First-principles data

rock-salt HfC (space group Fm-3m), +0.5% biaxial strain in the (110) plane | DFT (PBEsol) | mass per unit volume 12.86 g/cm³ | mean nearest-neighbor separation 2.305 Å | shortest C nearest-neighbour distance 2.305 Å | maximum first-shell C–neighbour separation r$_{max}$ 2.314 Å | strain perpendicular to the (110) plane -0.266 % [experiment: unstrained HfC (Fm-3m): density = 12.6 g/cm³ (298 K)]
indium(III) sulfide (space group R$\bar{3}$c, no. 167), +1% biaxial strain in the (10-10) plane | DFT (PBE) | unit-cell parameter c 18.06 Å | mass per unit volume 4.667 g/cm³ | mean nearest-neighbor separation 2.595 Å | shortest S nearest-neighbour distance 2.592 Å | maximum first-shell S–neighbour separation r$_{max}$ 2.761 Å | strain perpendicular to the (10$\bar{1}$0) plane -0.935 % [experiment: unstrained In2S3 (R-3c): a = 6.561, c = 17.57 Å (diffraction); unstrained In2S3 (β, I41/amd): density = 4.63 g/cm³ (300 K)]
silicon carbide (space group Pmm2, no. 25), +2.4% biaxial strain in the (010) plane | DFT (PBEsol) | electronic density of states near the Fermi level (within about 0.2 eV) 0.147 states/eV per atom
B2 CoHf (space group Pm-3m) | LAK (remark: not the ground state) | spin polarization near E$_F$ 74.08 %
zinc blende Si$_{0.5}$Ge$_{0.5}$ | SevenNet-l3i5 (machine-learned potential) | G$_{VRH}$ 39.86 GPa | polycrystalline Young's modulus (Hill) 102.4 GPa | stiffness matrix element C11 122.8 GPa | stiffness matrix element C12 57.33 GPa | stiffness matrix element C44 45.49 GPa
WNiSi (space group Amm2, no. 38), at 3 GPa | DFT (PBE) | electronic density of states near the Fermi level (within about 0.4 eV) 0.586 states/eV per atom
tungsten titanium rhenium sulfide WTi2ReS8 (space group P-6m2) | PBE+rVV10L | highest spin magnetic moment among all atomic sites 0.422 μB
ordered Sb$_2$Se$_{1.5}$Te$_{1.5}$, isolated sheet, +1.5% uniaxial strain along a shortest lattice vector | HSE06@PBE | E$_{vac}$ − E$_{VBM}$ 5.46 eV
ScTiIr$_4$ (space group F$\bar{4}$3m, no. 216) | DFT (PBEsol) | formation energy from the elements -0.53 eV per atom
TaNbAs$_2$O$_{10}$ (space group Pm, no. 6), on the lattice of TaNbV2O10 | r2SCAN meta-GGA | electron effective mass m* 0.44 m_e
NbSi$_2$CGe$_2$ (space group P3m1, no. 156) | PET-MAD-S 1.6 (machine-learned potential) (remark: without LO-TO splitting) | highest-frequency Γ mode without LO–TO splitting 754 1/cm
Hf$_3$TiAl$_2$C$_2$ (space group P$\bar{3}$m1, no. 164), P-3m1 order with 17% unlike pairs | r2SCAN+rVV10 (remark: doubtful: it includes the strain energy of another functional's geometry) | formation energy from the elements -0.80 eV per atom
ruthenium diselenide (space group Pnnm, no. 58), -2.4% uniaxial strain along [010], other dimensions held | PBE+SOC | theoretical minimum direct band gap 1.214 eV
ideal beta-cristobalite GeO2 (space group Fd-3m) | r2SCAN meta-GGA | theoretical minimum direct band gap 3.405 eV [experiment: GeO2 (rutile, P42/mnm): band gap = 4.6 eV]
Fe$_3$CoB$_4$ (space group C222$_1$, no. 20) | DFT (PBE) | electronic density of states near the Fermi level (within about 0.4 eV) 0.688 states/eV per atom | spin polarization near E$_F$ -57.20 % | highest spin magnetic moment among all atomic sites 1.453 μB
GeSb$_2$SeTe$_3$ (space group Imm2, no. 44) | DFT-LDA | formation energy from the elements -0.02 eV per atom
Ti$_4$Se$_4$TeS$_3$, isolated sheet | HSE06 hybrid DFT (remark: doubtful) | E$_{vac}$ − E$_{CBM}$ 5.16 eV
NbP (space group I41md), -2% uniaxial strain along [110] | DFT (PBEsol) | lattice constant a 3.285 Å | unit-cell parameter c 11.41 Å | mass per unit volume 6.684 g/cm³ | mean nearest-neighbor separation 2.490 Å | shortest P nearest-neighbour distance 2.490 Å | maximum first-shell P–neighbour separation r$_{max}$ 2.531 Å [experiment: unstrained NbP (non-centrosymmetric tetragonal, I41md): a = 3.335, c = 11.379 Å (300 K, powder XRD); unstrained NbP (tetragonal, I41md): density = 6.5 g/cm³ (298 K)]
Ge$_9$Si$_2$C$_5$ (space group Pm, no. 6) | PET-MAD-S 1.6 (machine-learned potential) | mean atomic volume 16.4 Å^3/atom
HfCo$_2$ (space group Fd$\bar{3}$m, no. 227) | CHGNet 0.3.0 (machine-learned potential) (remark: without LO-TO splitting) | highest-frequency Γ mode without LO–TO splitting 152 1/cm
ordered Cd$_{0.5}$Zn$_{0.5}$S (space group Pm, no. 6) | DFT (PBEsol) | lattice constant a 6.859 Å | unit-cell edge length b 3.940 Å | unit-cell parameter c 13.17 Å | mass per unit volume 4.582 g/cm³ | mean nearest-neighbor separation 2.380 Å | interaxial angle β in the conventional cell 99.91 deg
alpha-Sr$_3$P$_2$O$_8$, +1% uniaxial strain along [11-20] | r2SCAN meta-GGA | average Poisson strain -0.265 %
hcp zinc | r2SCAN+SOC | mean atomic volume 14.4 Å^3/atom [experiment: volume = 15.21 Å³/atom (diffraction)]
wurtzite magnesium telluride, at 3 GPa | DFT (PBE) | lattice constant a 4.494 Å | unit-cell parameter c 7.311 Å | mass per unit volume 3.945 g/cm³ | mean nearest-neighbor separation 2.747 Å | minimum pair distance r$_{min}$ around Mg sites 2.747 Å [experiment: MgTe (wurtzite, P63mc) at ambient pressure: a = 4.53, c = 7.406 Å (300 K), density = 3.85 g/cm³]